CrSiTe3 (R-3): calculated and measured properties

Spin-wave stiffness
- calculated, r2SCAN+rVV10: 86 meV Å²
- experiment: 20 meV Å² (spin stiffness, give or take 3, a mean over directions, at low temperatures, from magnetisation by Bloch's law, on single crystals)

Lattice thermal conductivity at 300 K
- calculated, r2SCAN+rVV10: 11 W/(m K)
- experiment: 1.15 W/(m K) (thermal conductivity, polycrystal, 95% dense, 295 K, laser flash)

Debye temperature
- calculated, r2SCAN+rVV10: 204 K
- experiment: 254 K (trigonal layered van der Waals, calorimetric, low-temperature heat capacity)